GaInPSb in Cm, #8; WC; V/N: 27.4 Å^3/atom
Al3GaN4 in Pm-3m, #221; r2SCAN meta-GGA; V/N: 8.6 Å^3/atom
Ni2CuAl in Pmm2; EAM (force field) (remark: doubtful: it relaxed to a cell whose proportions differ from the given one's by over 8%); V/N: 12.7 Å^3/atom
InN2Sc in P4/mmm, #123; PET-OMAD-S (machine-learned potential); V/N: 11.9 Å^3/atom
corundum-type indium oxide; r2SCAN meta-GGA; V/N: 12.8 Å^3/atom; vs observed: volume 12.61 Å³/atom (diffraction)
GaB3Sb4 in P-43m; MS2; V/N: 20.2 Å^3/atom
cubic Ag2O in Pn-3m; DFT (PBEsol); V/N: 17.3 Å^3/atom; vs observed: volume 17.50 Å³/atom (diffraction)
HfO8TaZr2 in I-42m, #121; DFT (PBEsol); V/N: 10.9 Å^3/atom